First-principles data

WNi5PtCu5 (space group Cm), at 2.5 GPa
functional: EAM (force field)
remark: doubtful: it relaxed to a cell whose proportions differ from the given one's by over 8%
average volume per atom: 12 Å³/atom

1T-SnSe2
functional: rev-vdW-DF2
average volume per atom: 26 Å³/atom
observed: volume 25.74 Å³/atom (diffraction)

Hf2Zr2S7Se (space group P3m1), +1% uniaxial strain along [0001]
functional: MACE-MPA-0+D3(BJ) (machine-learned potential)
average volume per atom: 22 Å³/atom

MoCu3 (space group Pmmn)
functional: EAM (force field)
remark: doubtful: it relaxed to a cell whose proportions differ from the given one's by over 8%
average volume per atom: 14 Å³/atom

SrSnSe3 (space group Pm-3m)
functional: r²SCAN-L
average volume per atom: 30 Å³/atom

LaLi2Au3 (space group P4/mmm)
functional: PBEsol+U
average volume per atom: 18 Å³/atom

Fe5Co2Ni (space group Cmm2), +1% uniaxial strain along [100]
functional: DFT (PBEsol)
average volume per atom: 11 Å³/atom

Au4SnSb (space group P4mm)
functional: DFT (PBEsol)
average volume per atom: 20 Å³/atom